Simulation summary

Compound, Space group, Case, Functional, Result, observed
B1 LiCl, -, +3% biaxial strain in the (111) plane, LDA, static permittivity 12.4, unstrained LiCl (Fm-3m): static permittivity = 11.95 (tabulated)
zinc-blende Si0.5Ge0.5, -, "-2.25% biaxial strain in the (001) plane, other dimensions held", PBEsol, "mean in-plane stress, positive in tension -4.783 GPa", -
intermetallic Hf3Cu, Pm-3m, -, r2SCAN, density of states within about 0.2 eV of the Fermi level 1.332 states/eV per atom; mean Fermi velocity 2.325 10⁵ m/s, -
GeSi2, C2/c, -2.4% biaxial strain in the (001) plane, GFN1-xTB (tight binding), computed band gap 0.16 eV, -